Computed values

compound, space group, case, method, cell volume per atom [Å3/atom], expt.
monoclinic C4H5ClN2O4, "P21/c, #14", P = 6 GPa, rVV10, 8.5, "C4H5ClN2O4 (P21/c) at ambient pressure: volume 10.63 Å³/atom (294 K, diffraction)"
NiGe2, Cmce, -, DFT-PBEsol, 14.7, -
rhombohedral MgLa2TaO6, "R-3, #148", "biaxial ε∥ = -2%, (11-20) plane", DFT-PBEsol, 12.2, -
V2Sn, I4/mmm, +3% biaxial strain in the (001) plane, DFT-PBEsol, 15.9, -
monoclinic Fe2Pd6CuAg, "Cm, #8", -, EAM (force field), 14.1, -
rhombohedral V3Mo2, "R-3m, #166", +1.5% uniaxial deformation along [11-20], PET-OMat-S (machine-learned potential), 14.4, -
D022 VAl3, -, "biaxial ε∥ = -1%, (110) plane", DFT (LDA), 13.8, -
tetragonal Nb7Mo, "P4/mmm, #123", "biaxial ε∥ = +0.75%, (110) plane", DFT-r2SCAN, 17.7, -
IrCoSi, P4/nmm, -, r2SCAN-L, 12.4, -
In3Ga2P3Sb2, Imm2, -, SevenNet-0 (machine-learned potential), 27.5, -
orthorhombic Ca2Ti2S3O3, "Fmm2, #42", -, PET-OMat-S (machine-learned potential), 16.4, -
Mg2ZrTiN4, P2/m, -, DFT-PBEsol, 10.5, -
CrB-type NbB, -, "biaxial ε∥ = +3%, (010) plane", DFT-r2SCAN, 12.0, unstrained NbB (Cmcm): volume 11.39 Å³/atom (diffraction)
cubic CrCl3, "Pm-3m, #221", -, r2SCAN-L, 20.0, CrCl3 (P3212): volume 22.60 Å³/atom (diffraction)
tetragonal HfRu2Cu, "P4/mmm, #123", -, DFT (LDA), 14.0, -
tetragonal Ni6AlTe2, "I4mm, #107", +3% uniaxial deformation along [001], DFT-r2SCAN, 14.4, -